First-principles data

BaSe (space group Pm-3m) by HSE06 -> average volume per atom 31.2 Å^3/atom; vs measured: BaSe (Fm-3m): volume 35.94 Å³/atom (diffraction)
thiourea phase V (CH4N2S) by HSE06+D3 -> average volume per atom 10.9 Å^3/atom; vs measured: volume 11.27 Å³/atom (diffraction)
K2Sb2SSe3 (space group P1, triclinic), at 2 GPa by GGA-PBEsol -> average volume per atom 28.1 Å^3/atom
GaAl7As8 (space group Pmm2, orthorhombic) by GFN1-xTB (tight binding) -> average volume per atom 22.0 Å^3/atom
C15 PuPt2 by HSE06 -> average volume per atom 18.8 Å^3/atom; vs measured: volume 18.53 Å³/atom (diffraction)
Sc5Hf3As8 (space group R-3m) by HSE06 -> average volume per atom 20.0 Å^3/atom
InGeP (space group R3m, rhombohedral) by PET-OMat-S (machine-learned potential) -> average volume per atom 23.8 Å^3/atom
C4Cl4S3 (space group P-1, triclinic), at 1 GPa by rVV10 -> average volume per atom 19.2 Å^3/atom; vs measured: C4Cl4S3 (P-1) at ambient pressure: volume 21.18 Å³/atom (180 K, diffraction)